Calculated properties

At the MACE-MPA-0 (machine-learned potential) level, Cu<sub>3</sub>Al<sub>5</sub> (space group Pmmm) shows a ΔH<sub>f</sub> of -0.08 eV per atom.
At the vdW-DF3-opt2 level, Fe<sub>3</sub>Ir (space group P6<sub>3</sub>/mmc) ((0001) biaxial strain, ε<sub>∥</sub> = +3%, ε<sub>⊥</sub> = 0) shows a calculated energy gap of 0.00 eV.
At the HSE06 hybrid DFT level, α-cristobalite germanium(IV) oxide (under biaxial strain of +0.8% in the (100) plane) shows a volume per atom of 15.8 Å³/atom. In experiments on unstrained GeO2 (P42/mnm), the volume is 9.22 Å³/atom (diffraction).
According to r2SCAN meta-GGA, Fe4Pd4Pt5 (space group I4/m) has an average DOS within approximately ±0.4 eV of the Fermi level of 0.570 states/eV per atom, a spin polarisation near the Fermi level of -50.01 % and a maximum local spin moment of 3.526 μ_B.
According to r2SCAN meta-GGA, Ta6VFe (space group Fmmm) has an average DOS within approximately ±0.4 eV of the Fermi level of 0.990 states/eV per atom.
At the DFT (PBEsol) level, Ga<sub>4</sub>AlAs<sub>3</sub>Sb<sub>2</sub> (space group Imm2) shows a ΔH<sub>f</sub> of -0.23 eV per atom.
At the DFT (PBEsol) level, RbKCl<sub>2</sub>F<sub>12</sub> (space group R-3) (under biaxial strain of -1% in the (11-20) plane) (remark: doubtful) shows a CBM effective mass of 3.00 m_e.
According to PBEsol+D3(BJ), CsAgGeF<sub>6</sub> (space group P312) has a calculated energy gap of 2.87 eV.
At the MACE-MPA-0 (machine-learned potential) level, InAl<sub>3</sub>Sb<sub>2</sub>As<sub>2</sub> (space group R3m) shows a ΔH<sub>f</sub> of -0.23 eV per atom.
At the PET-OMat-S+D3(BJ) (machine-learned potential) level, alpha-MnMoO4-type CrVO4 (space group C2/m) (at 3 GPa) shows a volume per atom of 12.0 Å³/atom. Experimentally, CrVO4 (C2/m) at ambient pressure has a volume of 11.66 Å³/atom (293 K, diffraction).
At the HSE06 hybrid DFT level, InAlPSb (space group P2<sub>1</sub>/m) shows a volume per atom of 22.7 Å³/atom.
According to DFT (PBEsol), Cs<sub>2</sub>Cu<sub>2</sub>SnTe<sub>4</sub> (space group C222) has a volume per atom of 32.8 Å³/atom.
At the HSE06 hybrid DFT level, LaNiO<sub>2</sub> (space group P4/mmm) shows an average DOS within approximately ±0.2 eV of the Fermi level of 0.061 states/eV per atom, a spin polarisation near the Fermi level of 71.94 % and a maximum local spin moment of 1.023 μ_B.
According to r2SCAN meta-GGA, V<sub>3</sub>Cr<sub>3</sub>Sb<sub>2</sub> (space group R32) (using the V<sub>3</sub>Mo<sub>3</sub>Sb<sub>2</sub> cell parameters) (remark: doubtful) has a net spin moment of 0.39 μB per atom.
According to DFT (PBEsol), Fe<sub>5</sub>GaZn<sub>2</sub> (space group P4/mmm) has a calculated energy gap of 0.00 eV.
According to r2SCAN meta-GGA, VPt<sub>3</sub> (space group P6<sub>3</sub>/mmc) (ferromagnetic) has an average DOS within approximately ±0.2 eV of the Fermi level of 0.880 states/eV per atom, a spin polarisation near the Fermi level of 50.83 % and a maximum local spin moment of 1.224 μ_B. Experiment gives VPt3 (phase not stated) an ordered moment of 1 μB (for V, 1.7 K, atomically ordered).
According to HSE06 hybrid DFT, Hf<sub>7</sub>Co<sub>6</sub> (space group R-3m) (using the Nb<sub>7</sub>Co<sub>6</sub> cell parameters) has a calculated energy gap of 0.00 eV.
According to DFT (PBEsol), potassium hexafluoroiridate(V) (KIrF<sub>6</sub>) (space group R-3m) has an extinction coefficient at 589 nm of 0.001.
According to DFT (PBEsol), Pb<sub>2</sub>MgZnTe<sub>4</sub> (space group Pmmm) has an average DOS within approximately ±0.2 eV of the Fermi level of 0.227 states/eV per atom.
At the r2SCAN meta-GGA level, Cs2PdIClBr2 (space group Pm) shows a volume per atom of 42.9 Å³/atom.
According to PET-OMat-S (machine-learned potential), L21 GdAg<sub>2</sub>In has a volume per atom of 21.9 Å³/atom. Measurements on GdAg2In (Fm-3m) find a volume of 21.12 Å³/atom (diffraction).
At the HSE06 hybrid DFT level, RuCo2NiSi2 (space group P3m1) shows an average DOS within approximately ±0.2 eV of the Fermi level of 0.208 states/eV per atom, a spin polarisation near the Fermi level of 70.10 % and a maximum local spin moment of 1.618 μ_B.
According to DFT (PBEsol), UCu<sub>2</sub>Ge<sub>2</sub> (space group P4/nmm) has a volume per atom of 16.3 Å³/atom.
According to rSCAN, InAlPAs (space group P3m1) has a calculated smallest valence-to-conduction band gap at the same k-point of 1.658 eV.
At the rev-vdW-DF2 level, CdI2-type hafnium(IV) selenide (uniaxial [0001] strain of -1.5%) (remark: doubtful: the gap is so narrow that the bands may be inverted) shows a CBM effective mass of 0.42 m_e.
At the DFT (PBEsol) level, CrNi<sub>3</sub>Al<sub>2</sub> (space group Cmmm) (120° spin spiral) shows a maximum local spin moment of 2.436 μ_B.
According to SCAN, InAl<sub>3</sub>B<sub>2</sub>N<sub>6</sub> (space group P3m1) (at a pressure of 10 GPa) has a CBM effective mass of 0.81 m_e.
According to WC, LaY<sub>2</sub>RhPd<sub>2</sub>Al<sub>3</sub> (space group Amm2) (uniaxial [001] strain of +1.5%) has an average DOS within approximately ±0.2 eV of the Fermi level of 0.689 states/eV per atom.
At the r2SCAN meta-GGA level, Ru<sub>2</sub>Cu<sub>7</sub> (space group Immm) shows a volume per atom of 12.1 Å³/atom.
According to DFT (PBEsol), In8Ge3 (space group C2/m) (+2.4% biaxial strain in the (001) plane) has an average in-plane stress (σ<sub>xx</sub> + σ<sub>yy</sub>)/2 (tensile > 0) of 0.295 GPa.
According to r2SCAN meta-GGA, Cd<sub>2</sub>Mg<sub>5</sub>S<sub>4</sub>Se<sub>3</sub> (space group R3m) has a CBM effective mass of 0.28 m_e.
At the r2SCAN+rVV10 level, Sn<sub>4</sub>ZrSTe<sub>9</sub> (space group Cm) shows a ρ of 6.198 g/cc, an avg. NN distance r<sub>NN</sub> of 2.863 Å, an a-axis lattice constant of 26.02 Å, a unit-cell edge length b of 4.072 Å, a length of lattice vector c of 9.252 Å and an angle between the a and c axes of the conventional cell of 107.3 deg.